## ε-FeSi in P213
HSE06+D3 results
computed direct band gap: 0.44 eV
measured: smallest direct gap 0.08 eV (single crystal, 4.2 K, infrared reflectivity and THz spectroscopy)

## Na2In2SiS6 in Cc, #9
B3LYP results
computed direct band gap: 3.57 eV
measured: band gap 3.27 eV (monoclinic)